Calculated properties

We ran PBEsol on MnHgSSe (P3m1) (at 1 GPa) and found that its net magnetic moment μ is 1.24 Bohr magnetons per atom.
We ran PW91 on a 2D form of VHfS₂Se₂ (+1% uniaxial strain along the shortest lattice vector) and found that its net magnetic moment μ is 0.18 Bohr magnetons per atom.
We ran PBEsol+U on KNiF₃ (I4/mcm) (remark: not the ground state) and found that its net magnetic moment μ is 0.40 Bohr magnetons per atom.
We ran r2SCAN+rVV10 on VPtS2Se2 (P2/m) and found that its net magnetic moment μ is 0.20 Bohr magnetons per atom.
We ran optB86b-vdW on Bi₂FeAlO₆ (P4/mmm) (remark: doubtful) and found that its net magnetic moment μ is 0.23 Bohr magnetons per atom.
When Cs₃K₃FeO₄ (P6₃mc) is calculated with PBE+U, the net magnetic moment μ is 0.00 Bohr magnetons per atom.
When KTiOSe (Pmm2) (-1.5% isotropic strain within the (100) plane) is calculated with PBEsol, the net magnetic moment μ is 0.25 Bohr magnetons per atom.
When a 2D form of VSn₂PtS₈ is calculated with HSE06, the net magnetic moment μ is 0.08 Bohr magnetons per atom.
We ran r2SCAN+rVV10 on L10 NiAu (FM spin arrangement) and found that its net magnetic moment μ is 0.26 Bohr magnetons per atom.
When CaMn2SbBi (P3m1) is calculated with LDA, the net magnetic moment μ is 0.00 Bohr magnetons per atom.
When Ni0.5Pt0.5 (alloy, Fm-3m) is measured, the saturation moment per atom is 0.22 μB (average moment per atom). We ran PBE on CuAu-type NiPt and found that its net magnetic moment μ is 0.53 Bohr magnetons per atom.
We ran rev-vdW-DF2 on VMoSeTe3 (P-3m1) (on the lattice of WMoSeTe3) and found that its net magnetic moment μ is 0.14 Bohr magnetons per atom.
When FeTe (Cmme) is calculated with HSE06, the net magnetic moment μ is 0.00 Bohr magnetons per atom.
As measured, LaCrSb3 (Pbcm) has a net moment of 0.322 μB/atom (roughly, in 5 T along the easy axis, at 2 K, by SQUID magnetometry, on a single crystal). When LaCrSb₃ (Pbcm) is calculated with PBE, the net magnetic moment μ is 0.47 Bohr magnetons per atom.
We ran r2SCAN on Li₂CoCrO₄ (Imma) and found that its net magnetic moment μ is 0.00 Bohr magnetons per atom.
As measured, unstrained Cu2MnSn (Fm-3m) has a saturation moment per atom of 1.028 μB (saturation magnetisation). We ran optB88-vdW on Cu2MnSn (Cmcm) (-1.5% biaxial strain in the (100) plane) and found that its net magnetic moment μ is 0.86 Bohr magnetons per atom.
When a 2D form of VCrCl₆ is calculated with revPBE, the net magnetic moment μ is 0.62 Bohr magnetons per atom.
When Ag₂ZnV₂F₁₄ (C2/m) is calculated with r2SCAN, the net magnetic moment μ is 0.00 Bohr magnetons per atom.
When CsMn₂P₂ (I4/mmm) (+0.8% isotropic strain within the (001) plane) is calculated with PBEsol, the net magnetic moment μ is 0.71 Bohr magnetons per atom.
When CoPtPdNi (Pm) (-0.5% isotropic strain within the (001) plane) is calculated with PBEsol, the net magnetic moment μ is 0.82 Bohr magnetons per atom.
When Sr₂RuNbO₆ (P4/mmm) (+2% [001] uniaxial strain, lateral dimensions fixed) is calculated with PBE, the net magnetic moment μ is 0.07 Bohr magnetons per atom.
We ran PBE on V3Ga (P63/mmc) and found that its net magnetic moment μ is 0.31 Bohr magnetons per atom.
When MnFeNi₂ (Pmmm) (-3.6% [001] uniaxial strain, lateral dimensions fixed) is calculated with PBE, the net magnetic moment μ is 1.78 Bohr magnetons per atom.
When AgCu₂NiF₇ (P1̄) is calculated with r2SCAN, the net magnetic moment μ is 0.09 Bohr magnetons per atom.